Computed values

| Compound | Symmetry | Case | Functional | Atomic volume [Å^3/atom] | experiment |
|---|---|---|---|---|---|
| orthorhombic PdS2 | Pbca | - | rVV10 | 19.8 | volume 18.99 Å³/atom (diffraction) |
| tungsten dinitride (WN2) | No. 227 | uniaxially strained by +3% along [001] | DFT (PBEsol) | 25.7 | unstrained WN2 (R-3m): volume 13.18 Å³/atom (diffraction) |